strained cells' levels (r²SCAN, without spin-orbit coupling) run on Ag2CdSnSe4 (I-4), temperature: 300, bands: hse06, carriers: holes, doping: 19 finished: deformation potential constant for holes = 2.8 eV
Meep, on r²SCAN with the gap of HSE06 run on ScHfIrPtSb2 (R3m) finished: extinction ratio of the wire grid at 365 nm = 58.1 dB, transmittance of the wire-grid polariser at a wavelength of 365 nm = 58 %
r²SCAN+rVV10 run on HfMo2O8 (R-3) finished: V/N = 18 Å3/atom
DFT-r2SCAN run on NaLaSn2(P2S6)2 (P1), nonmagnetic calculation finished: V/N = 23 Å3/atom
DFT-r2SCAN run on Sc2NiAl (Fm-3m) finished: K_0 = 95 GPa
DFT-r2SCAN run on L12 scandium trialuminide, spin-orbit: if heavy finished: ρ(300 K) for 8 nm × 8 nm wire (r2SCAN, SOC-corrected where applicable) = 26.3 uOhm cm
DFT-r2SCAN run on TiRuIrAl (F-43m), (111) facet (remark: may be polar) finished: surface formation energy = 3.2 J m-2
DFT-r2SCAN run on CaSn3S4 (R-3m) finished: electronic contribution to the dielectric constant = 13.02, frequency of the softest optical mode at the Brillouin-zone center = -36 1/cm, top of the phonon spectrum at Γ with the LO–TO correction applied = 299 1/cm
DFT-r2SCAN run on Fe3Pd2 (P4/mmm) finished: modulus of rigidity = 54 GPa, elastic modulus (E) = 146 GPa
r²SCAN+rVV10 run on SrSnO3 (strontium stannate) (R-3) finished: V/N = 15 Å3/atom; vs observed: SrSnO3 (Pnma): volume = 13.07 Å³/atom (diffraction)
r²SCAN+rVV10 run on KMoSbO5 (P21/c), (22-1) surface finished: surface formation energy = 0.5 J m-2
DFT-r2SCAN run on LiMg4GaSi (P4/mmm) finished: net magnetic moment μ = 0.0 Bohr magnetons per atom
r²SCAN+rVV10 run on Li3Zr4Pt4In3Sn (R3m) finished: modulus of rigidity = 72 GPa, elastic modulus (E) = 183 GPa
strained cells' levels (r²SCAN, without spin-orbit coupling) run on AgIn5S8 (F-43m), temperature: 600, bands: hse06, carriers: holes, doping: 19 finished: deformation potential constant for holes = 1.5 eV
Boltzmann equation in r²SCAN run on AuInO2 (R-3m), temperature: 300 finished: orientationally averaged κ_lat at 300 K from r2SCAN = 25.4 W m-1 K-1, κ_lat along the lowest-conductivity axis (T = 300 K, BTE, r²SCAN) = 20.47 W m-1 K-1, lattice thermal conductivity anisotropy ratio κ_max/κ_min at 300 K (BTE, r2SCAN) = 1.73, r2SCAN Boltzmann-equation mean phonon linewidth relative to frequency at 300 K = 1.11 %, proportion of κ_L due to wave-like phonon tunnelling at 300 K (Boltzmann equation, r2SCAN) = 0.34 %
r²SCAN+rVV10 run on zinc-blende CdTe (F-43m), temperature: 300 finished: c-axis phonon thermal conductivity κ_ph at T = 300 K (Boltzmann transport equation, r²SCAN meta-GGA) = 5.58 W m-1 K-1; vs observed: thermal conductivity = 7.5 W/(m K) (300 K)